Q: What does PET-MAD-S 1.6+D3(BJ) (machine-learned potential) give for Li2AgNbS4 (P-42m)?
A: The Voigt–Reuss–Hill shear modulus is 9.41 GPa, the VRH Young's modulus is 23.76 GPa, the highest Γ-point phonon frequency of the simulation cell is 469.6 cm-1, the νH is 0.263, the longitudinal sound speed in the polycrystalline material is 3.319 km/s and the speed of sound (shear waves, polycrystal) is 1.882 km/s.

Task: estimate the hybrid DFT (HSE06) result for V_{As}^{0} (next to 6 Ag and 3 Ca) in CaAgAs (P31m, trigonal) (27 atoms/cell) (remark: doubtful).
Answer: total spin magnetic moment of the cell 0.000 μ_B and largest on-site spin moment 0.000 μ_B

Task: estimate the PBE+D3(BJ) result for W2MoS5Se (Cm, monoclinic).
Answer: calculated smallest direct gap 1.444 eV

Q: What does MACE-MPA-0 (machine-learned potential) give for Fe2CoNi (P4/mmm, tetragonal)?
A: The Voigt–Reuss–Hill shear modulus is 57.32 GPa, the VRH Young's modulus is 153.2 GPa, the second-order elastic constant C11 is 190.4 GPa, the second-order elastic constant C12 is 116.5 GPa, the second-order elastic constant C13 is 153.2 GPa and the second-order elastic constant C33 is 199.5 GPa.

Task: estimate the DFT (r2SCAN) result for the (100) surface of lutetium nickel borocarbide (I4/mmm, tetragonal) (film 6.9 angstroms in thickness).
Answer: average distance from each atom to its closest neighbor 1.817 angstrom, slab thickness d between the centres of the outermost atoms 5.367 angstrom and smallest interatomic separation 1.451 angstrom

Q: What does HSE06@PBE give for the (110) surface of Ga3P2As (Cmc21) (3.8 Å film)?
A: The calculated smallest direct gap is 2.932 eV.

Q: What does DFT-LDA give for Mg2GeSnN4 (Pc, monoclinic)?
A: The mean atomic volume is 12.8 A^3/atom.

Task: estimate the WC result for a neutral Ga vacancy in SrLaGaO4 (I4mm) (35-atom cell, from the pure elements) (remark: doubtful: it includes the strain energy of another functional's geometry).
Answer: ΔEf 8.48 eV

Task: estimate the DFT (PBEsol) result for CaSbAsO6 (P312, trigonal).
Answer: unit cell dimension a 5.076 angstrom and unit cell dimension c 5.050 angstrom

Q: What does DFT-LDA give for LiMg2Ga (Fm-3m, cubic)?
A: The mean atomic volume is 17.4 A^3/atom.
When it is measured, the volume is 17.72 Å³/atom (diffraction).

Q: What does DFT (PBEsol) give for Na3As-type sodium antimonide?
A: The unit cell dimension a is 5.304 angstrom, the unit cell dimension c is 9.430 angstrom, the mass density is 2.757 g cm⁻³, the average distance from each atom to its closest neighbor is 3.100 angstrom and the smallest interatomic separation is 3.063 angstrom.
When Na3Sb (P63/mmc) is measured, a = 5.36, c = 9.5 Å (α, hexagonal) and the density is 2.67 g/cm³ (hexagonal, calculated from crystal structure).

Q: What does DFT (PBE) give for Sb substituting for Te (site 3 of 4) in Zn5HgSe2Te4 (P3m1) (25% Sb)?
A: The unit cell dimension a is 4.244 angstrom, the unit cell dimension c is 21.66 angstrom, the ⟨dNN⟩ (dopant site, 4-fold coordination) is 2.669 angstrom and the relative variation of the volume per atom is -1.281 %.

Q: What does DFT (PBEsol) give for a (001)-oriented film of CoCu2 (approximately 11 Å thick)?
A: The net magnetic moment μ is 0.56 μB per atom.

Q: What does PET-OMAD-S+D3(BJ) (machine-learned potential) give for Sc4SbAs3Se8Te4 (R3m, rhombohedral)?
A: The Voigt–Reuss–Hill shear modulus is 35.17 GPa, the VRH Young's modulus is 87.22 GPa, the second-order elastic constant C11 is 97.26 GPa, the second-order elastic constant C12 is 29.10 GPa, the second-order elastic constant C13 is 38.86 GPa and the second-order elastic constant C33 is 95.57 GPa.

Q: What does vdW-DF give for the (001) surface of palladium monosilicide (Pmmn, orthorhombic) (film 15.0 angstroms in thickness)?
A: The DOS near EF (about ±0.2 eV) is 0.178 states/eV per atom.

Q: What does PBE+D3(BJ) give for C_{N} (site 3 of 4) in Si2GeN4 (P2_1/m, monoclinic) (substituted fraction x = 1/16)?
A: The total spin magnetic moment of the cell is 1 μ_B and the largest on-site spin moment is 0.734 μ_B.

Task: estimate the PET-MAD-S 1.6 (machine-learned potential) result for Zn2SnGeN4 (Pc, monoclinic).
Answer: Voigt–Reuss–Hill shear modulus 83.91 GPa, VRH Young's modulus 214.5 GPa, highest Γ-point phonon frequency of the simulation cell 720.2 cm-1, νH 0.278, longitudinal sound speed in the polycrystalline material 6.564 km/s and speed of sound (shear waves, polycrystal) 3.638 km/s

Q: What does DFT (PBE) give for the (110) surface of Rb2KScH6 (Fm-3m, cubic) (film 13.0 angstroms in thickness)?
A: The slab thickness d between the centres of the outermost atoms is 11.77 angstrom and the smallest interatomic separation is 1.950 angstrom.

Task: estimate the DFT (r2SCAN) result for Mn_{Li} in LiSr3SbO6 (R-3c, rhombohedral) (substituted fraction x = 1/4).
Answer: substitution energy E_sub 3.03 eV

Task: estimate the PET-OMat-S+D3(BJ) (machine-learned potential) result for a two-dimensional (2D) nanosheet of SnGeS4 (P2/m, monoclinic) (2 layers thick).
Answer: energy of cleavage 0.32 J/m2

Task: estimate the r2SCAN+D3(BJ) result for the (100) surface of KIn4 (I4/mmm) (4.9 Å film).
Answer: WF 3.53 eV

Q: What does PBE0@PBE give for the (111) surface of vacancy-ordered double perovskite cesium tin(IV) iodide (film 7.0 angstroms in thickness)?
A: The calculated band gap Eg is 2.19 eV.

Task: estimate the DFT (PBEsol) result for the (11-20) surface of SiGe (R-3m) (9.9 Å film, hydrogen-capped).
Answer: calculated band gap Eg 0.87 eV
When Si0.5Ge0.5 (alloy, amorphous) is measured, the optical gap is 1.43 eV (film, hydrogenated a-Si,Ge:H, about 50 at.% Ge, magnetron sputtered, Tauc plot).

Q: What does revPBE+D3 give for the (0001) surface of beta-silicon nitride (film 7.3 angstroms in thickness)?
A: The valence band maximum below the vacuum level is 5.65 eV.

Task: estimate the DFT (r2SCAN) result for neutral vanadium on the niobium site in TaNbVN3 (Amm2, orthorhombic) (30-atom simulation cell, with respect to the elemental phases) (remark: doubtful: it includes the strain energy of another functional's geometry).
Answer: ΔEf 0.23 eV

Task: estimate the DFT (r2SCAN) result for Sb_{S} (site 4 of 5) in a sheet of Nb2W2MoS10 (substituted fraction x = 1/20) (remark: doubtful).
Answer: WF 5.73 eV

Task: estimate the DFT (PBEsol) result for the (100) surface of Ir3Rh (I4/mmm, tetragonal) (film 5.7 angstroms in thickness).
Answer: DOS near EF (about ±0.2 eV) 1.307 states/eV per atom

Q: What does DFT (PBE) give for the (11-20) surface of TiSi3C4 (P3m1, trigonal) (film 7.8 angstroms in thickness)?
A: The average distance from each atom to its closest neighbor is 1.862 angstrom, the slab thickness d between the centres of the outermost atoms is 6.651 angstrom and the smallest interatomic separation is 1.770 angstrom.

Q: What does DFT-LDA give for Be substituting for Al in chalcopyrite CuAlSe2 (I-42d) (1 in 8)?
A: The substitution energy E_sub is 0.77 eV.

Task: estimate the DFT-LDA result for a (0001)-oriented film of Pt2Rh (approximately 14 Å thick, {111} in cubic notation).
Answer: DOS near EF (about ±0.2 eV) 2.065 states/eV per atom

Task: estimate the DFT (PBE) result for Fe_{Ru} in RuVF6Cl2 (Fm-3m, cubic) (substituted fraction x = 1/4) (remark: doubtful: the cells may be in different spin or electronic states, so their differences needn't come from the stated change).
Answer: unit cell dimension a 8.059 angstrom, ⟨dNN⟩ (dopant site, 6-fold coordination) 2.216 angstrom and relative variation of the volume per atom 1.727 %

Q: What does DFT (PBE) give for the (110) surface of ScHfCo2 (Fm-3m, cubic) (film 6.7 angstroms in thickness)?
A: The WF is 3.99 eV.